* BaMo3O10 in P21/c, (100) surface, ending in 2 O over O, from the bulk band edges: hybrid DFT (HSE06) valence band maximum below the vacuum level 8.38 eV
* rutile SnO2 in P42/mnm, (101) surface, ending in O over Sn, from the bulk band edges: hybrid DFT (HSE06) valence band maximum below the vacuum level 8.62 eV [measured: SnO2 (rutile, P42/mnm): ionisation energy 8.5 eV]